DFT results

Crystal & Space group & Case & Functional & Computed band gap [eV] & experiment \\
\hline
Al2CO & R-3m & +2.25% biaxial strain in the (10-10) plane, other dimensions held & mBJ & 1.42 & - \\
β-PbO & Pbcm & - & B3LYP & 3.47 & band gap 2.7 eV (β-PbO massicot, orthorhombic) \\
Ge4 Ni1 Pt1 Y2 Zn2 & C222 & - & r²SCAN & 0.00 & - \\
CaOCl & C2/m & - & DD-r2SCANH & 7.48 & - \\
In6PAs5 & C222 & - & HSE06 & 0.52 & - \\
chalcopyrite CuBS2 & - & - & HSE06 & 2.76 & band gap 3.61 eV (powder, UV-Vis diffuse reflectance) \\
Hf4 Pd1 Pt1 & P4/mmm & - & HSE06 & 0.00 & - \\
Ba1 N2 Ti1 & P4/nmm & - & r²SCAN & 1.00 & - \\
Hf1 O3 Y2 & I4/mmm & in the unit cell of Y2HfN3 & r²SCAN & 0.00 & - \\
As4 In2 Mg1 Sn1 & I-42m & +1.5% biaxial (001) strain at constant perpendicular cell length & evGW0@r2SCAN & 0.70 & - \\
Hg1 S4 Se1 Zn4 & R3m & - & SCAN & 0.54 & - \\
Pt2 S2 Se4 Sn1 & C2 & - & HSE06+D3(BJ) & 0.84 & - \\
Bi4 S1 Se3 Te2 & Pm & - & r²SCAN & 1.14 & - \\
Ba3 Lu4 O9 & R3 & +1.2% (10-10) biaxial strain & r2SCAN+SOC & 3.74 & unstrained Ba3 Lu4 O9 (R3): band gap 5.64 eV (powder, diffuse reflectance) \\
Ge1 Nb1 Ta1 & Fmmm & -2% strain applied along the [001] axis & HSE06 & 0.00 & - \\
Cu1 Hg7 & Fmmm & in the unit cell of Ag7Cu & r²SCAN & 0.00 & - \\
Al1 Be1 In1 S1 Se3 & P1 & - & RS-DDH & 2.83 & - \\
Ba1 In3 Sb1 & I4mm & - & HSE06 & 0.00 & - \\
O2 Sr1 & Cmcm & uniaxially strained by +2.25% along [001], zero transverse strain & GW (G0W0@HSE06) & 5.77 & - \\
Sc4Al3GaO12 & P-1 & - & B3LYP & 6.83 & - \\
Ca1 Co1 P2 Rh1 & I-4m2 & +4.5% shear deformation between [110] and [001] & HSE06 & 0.00 & - \\
Pd2 Sb1 Si1 Sr1 & I4mm & - & r²SCAN & 0.00 & - \\
Al3 As2 B2 P3 & R3m & +1.5% (0001) biaxial strain & HSE06 & 1.27 & - \\
Mg2 Se4 Te1 Zn3 & Imm2 & pressure: 4 GPa & HSE06 & 2.47 & - \\
S1 Se3 Tl3 V1 & R3m & - & vdW-DF2 & 1.42 & - \\
O8 Pb1 Sn1 Sr1 Ti2 & Cm & in the unit cell of SrCaTi2SnO8 & r²SCAN & 2.23 & - \\
CaMg2Te3 & C2/m & - & DSH & 2.03 & - \\
Ni4 O8 Si1 Sn1 & F-43m & pressure: 2 GPa & DD-r2SCANH & 3.47 & - \\
Mo2 Ti1 & Cmme & - & r2SCAN+SOC & 0.00 & - \\
Mo1 Si8 Ta1 W2 & Pmmm & - & r2SCAN+D3(BJ) & 0.00 & - \\
MgCdHgSe3 & Cm & - & SCAN & 0.91 & - \\
monoclinic Cu2SiS3 & - & +1.8% shear deformation between [010] and [100] & PBEsol & 1.18 & unstrained Cu2SiS3 (Cc): band gap 2.56 eV (powder) \\